Calculated properties

* 8H-SiC, -4.5% axial strain in the [0001] direction: r2SCAN+D3(BJ) average electron effective mass 0.38 m₀; vs experiment: unstrained SiC (α, P63mc): electron mass = 0.6 m_e (averaged effective mass)
* RuMo (P4/mmm, tetragonal): DFT-PBE frequency of the lowest Γ-point optical mode (negative values denote imaginary frequencies) 144.5 cm⁻¹
* Si5GeN8 (Pm), +4.5% biaxial strain in the (001) plane: HSE06@PBE computed smallest direct gap 4.896 eV
* cubic Laves phase Pt2Sr: DFT-PBEsol bulk modulus 137 GPa
* InSc2N3 (I4/mmm, tetragonal), -0.75% axial strain in the [110] direction: DFT-r2SCAN computed smallest direct gap 0.947 eV
* AlCuCl4 (P2/m, monoclinic), +1.2% axial strain in the [100] direction: PBE+D4 average electron effective mass 0.48 m₀
* Cd2SSe (Pm): DFT-PBEsol atomic volume 26 A^3/atom
* VMgBa3O6 (C2/c, monoclinic): PBE+U atomic volume 16 A^3/atom
* GaP (P6_3mc, hexagonal), in the unit cell of GaAs: DFT-PBEsol computed smallest direct gap 0.843 eV; vs experiment: GaP (P63mc): band gap = 2.19 eV (nanostructure, film, 10 K, photoluminescence excitation)
* PbTiCSn (P3m1, trigonal): PET-OMat-S (machine-learned potential) bulk modulus 65 GPa
* Hg3SeTe2 (Imm2, orthorhombic): PET-OMat-S (machine-learned potential) atomic volume 35 A^3/atom
* CuAlTe2 (R-3m): DFT-PBE (remark: without LO-TO splitting) highest-frequency Γ mode without LO–TO splitting 254 cm⁻¹
* KLiBrI (R3m), at 1.5 GPa: DFT-PBEsol atomic volume 28 A^3/atom
* La2CdSi (Amm2): DFT-r2SCAN mean carrier speed at the Fermi energy 2.071 10⁵ m/s
* Sn2InCu3Ag2 (Pm, monoclinic): DFT-PBE unit-cell edge length a 5.172 Å, b lattice parameter 4.396 Å, c-axis length 6.737 Å, density ρ 8.378 g/cm3, average nearest-neighbor distance 2.706 Å, cell angle beta (conventional cell) 101.0 deg
* InScYN3 (P3m1, trigonal), +4.5% [11-20]/[1-100] shear strain: vdW-DF2 (remark: doubtful) hole effective mass (harmonic mean over directions) 0.499 m₀
* CdSn2MgO4 (Pmm2), at 6 GPa: DFT (LDA) atomic volume 14 A^3/atom
* In2GaAlAs4 (R3m), -2.25% uniaxial strain along [0001], other dimensions held: PBEsol+D3 computed energy gap 0.2 eV
* Ti2InTlS6 (Pmm2, orthorhombic): PET-OMat-S (machine-learned potential) (remark: doubtful: it relaxed to a cell whose proportions differ from the given one's by over 8%) bulk modulus 12 GPa
* Nb3TiHf2N6 (P3m1, trigonal): DFT-PBE D(E) averaged from about 0.4 eV below to about 0.4 eV above E_F 0.401 states/eV per atom
* Ag (Fm-3m): DFT-PBEsol D(E) averaged from about 0.2 eV below to about 0.2 eV above E_F 0.263 states/eV per atom, mean carrier speed at the Fermi energy 14.20 10⁵ m/s
* FeSi2 (P6/mmm): DFT-PBE (remark: doubtful) density ρ 5.076 g/cm3, average nearest-neighbor distance 2.417 Å, unit-cell edge length a 4.087 Å, c-axis length 2.533 Å, minimum pair distance r_min around Fe sites 2.533 Å; vs experiment: FeSi2 (Cmce): density = 4.9 g/cm³ (300 K)
* TiZrPb2O6 (P4/mmm, tetragonal): SevenNet-0 (machine-learned potential) atomic volume 14 A^3/atom
* Ge2SSe (Pmn2_1, orthorhombic), biaxial ε_∥ = -1.5%, (010) plane: rev-vdW-DF2 E_strain 3.518 meV per atom, avg. in-plane stress (+ = tension) -1.645 GPa